Computed values

Calculations on hexagonal Ta₄SnC₂As (P6̄m2, hexagonal) (biaxially strained by +2.4% in the (0001) plane) with LDA yield a mean atomic volume of 14.7 Å^3/atom.
Calculations on hexagonal Mo₃GaC₂ (P6₃/mmc, hexagonal) with SevenNet-0 (machine-learned potential) yield a mean atomic volume of 12.5 Å^3/atom.
With r2SCAN, we obtain for R-phase NiTi (P3̄, trigonal) (biaxially strained by -2% in the (0001) plane) a mean atomic volume of 13.2 Å^3/atom. Measurements on unstrained NiTi (P-3) find a volume of 13.66 Å³/atom (diffraction).
Calculations on HfWTi3C5 (R3m) with PET-MAD-S 1.6 (machine-learned potential) yield a mean atomic volume of 10.7 Å^3/atom.
With CHGNet 0.3.0 (machine-learned potential), we obtain for rhombohedral Mo₇Co₆ (R3̄m, rhombohedral) (under uniaxial strain of +4.5% in the [11̄00] direction) a mean atomic volume of 13.4 Å^3/atom.
Calculations on Sr4Ni3P (Pmm2) with HSE06 yield a mean atomic volume of 26.2 Å^3/atom.
With PET-MAD-S 1.6+D3(BJ) (machine-learned potential), we obtain for Po3AsP (P2/c) a mean atomic volume of 30.0 Å^3/atom.
Calculations on Y2Hg2In (P4/mbm) (-1.5% biaxial strain in the (100) plane) with PBEsol yield a mean atomic volume of 24.3 Å^3/atom.
Calculations on rhombohedral SrB₂MnO₆ (R3̄, rhombohedral) (↑↑ spin arrangement) with vdW-DF2 yield a mean atomic volume of 11.5 Å^3/atom.
With r2SCAN, we obtain for CrSn4C5 (P3m1) a mean atomic volume of 15.2 Å^3/atom.
With PBEsol, we obtain for tetragonal In₂Al₂PSb₃ (P4̄m2, tetragonal) a mean atomic volume of 29.5 Å^3/atom.
Calculations on tetragonal MgCu₂TiTe₄ (I4̄2m, tetragonal) with PBEsol yield a mean atomic volume of 28.0 Å^3/atom.